DFT results

AgCsH₂ [No. 166] by PET-OMat-S (machine-learned potential) -> mean atomic volume 17.9 Å3/atom
alpha-tungsten trioxide [No. 129] by MACE-MPA-0 (machine-learned potential) -> mean atomic volume 14.5 Å3/atom [expt.: volume = 13.83 Å³/atom (diffraction)]
AlAsB₂P₂ [No. 44], uniaxially strained by -2% along [010] by PBEsol -> mean atomic volume 14.7 Å3/atom
diamond-cubic germanium [No. 227] by SevenNet-l3i5 (machine-learned potential) -> mean atomic volume 23.8 Å3/atom [expt.: volume = 22.63 Å³/atom (298 K, diffraction)]
β-potassium bismuth sulfide by MACE-MPA-0 (machine-learned potential) -> mean atomic volume 27.9 Å3/atom [expt.: volume = 27.18 Å³/atom (293 K, diffraction)]
La₂Lu₂Si₃ [No. 187], at p = 1.5 GPa by LAK -> mean atomic volume 30.6 Å3/atom
Al₂CuRu [No. 123] by PBE -> mean atomic volume 13.5 Å3/atom
SSnTe [No. 216] by PBEsol -> mean atomic volume 27.9 Å3/atom
niccolite (nickel arsenide), at p = 2.5 GPa by AM05 -> mean atomic volume 13.5 Å3/atom [expt.: NiAs (P63/mmc) at ambient pressure: volume = 14.07 Å³/atom (diffraction)]
Cd (cadmium) [No. 166] by PBE+D3 -> mean atomic volume 23.4 Å3/atom [expt.: Cd (P63/mmc): volume = 21.59 Å³/atom (diffraction)]
Hf2ZrTiO8 [P2], +0.8% uniaxial strain along [001] by PBEsol -> mean atomic volume 13.4 Å3/atom
Pd₂SeTe [No. 187], at p = 3 GPa by PBEsol -> mean atomic volume 22.5 Å3/atom
AlAs₄GaSc₂ [No. 123] by PET-MAD-S 1.6 (machine-learned potential) -> mean atomic volume 20.0 Å3/atom
BiSb₃Se₂Te₄ [No. 160] by PET-MAD-S 1.6+D3(BJ) (machine-learned potential) -> mean atomic volume 31.3 Å3/atom
CaO₂Sr [No. 166] by PBE -> mean atomic volume 15.8 Å3/atom
wurtzite ZnO [P63mc] by rigid-ion Morse (force field) -> mean atomic volume 11.6 Å3/atom [expt.: volume = 11.90 Å³/atom (293 K, diffraction)]
MoRu₆W [No. 187], uniaxially strained by -0.75% along [11̄00] by PBE -> mean atomic volume 14.2 Å3/atom
NiO2 [Fd-3m], -3% biaxial strain in the (001) plane by PBE -> mean atomic volume 10.3 Å3/atom
C₄GeSi₅ [No. 44] by PBEsol -> mean atomic volume 11.9 Å3/atom
Ba₂O₆TiZr [No. 225], uniaxially strained by +1.5% along [110] by rigid-ion Morse (force field) -> mean atomic volume 13.8 Å3/atom
CdFe₂GeO₅ [No. 11] by PBE+U -> mean atomic volume 12.8 Å3/atom
GeSn [No. 194] by PBE -> mean atomic volume 25.2 Å3/atom
NbS₂Se₂W [No. 187] by PBE+D3(BJ) -> mean atomic volume 19.2 Å3/atom
Ag₂Pt [No. 139] by PBE -> mean atomic volume 16.9 Å3/atom
Sr2SbTaO6 [P4/mmm], at 8 GPa by PBE -> mean atomic volume 14.0 Å3/atom
CuPt-ordered AlAs₂Ga, (0001) in-plane biaxial strain of +1% by PBE -> mean atomic volume 24.0 Å3/atom
CdO₂Pb [No. 11] by PBE+D3(BJ) -> mean atomic volume 19.1 Å3/atom
Ge₃N₈Si₃ [No. 9], (001) in-plane biaxial strain of +2.4% by PBE -> mean atomic volume 12.1 Å3/atom
Ta₂O₅ (tantalum pentoxide) [No. 65], uniaxially strained by +1% along [010] by CHGNet 0.3.0 (machine-learned potential) -> mean atomic volume 14.2 Å3/atom [expt.: unstrained Ta2O5 (Pmmm): volume = 12.73 Å³/atom (diffraction)]
MgAl3 [Cmmm], +1.5% biaxial strain in the (001) plane by PBE -> mean atomic volume 18.1 Å3/atom
Mg₃O₄Sn [No. 221] by PBE -> mean atomic volume 12.0 Å3/atom
Al₂EuO₅Sr [No. 123] by PBE+U -> mean atomic volume 12.2 Å3/atom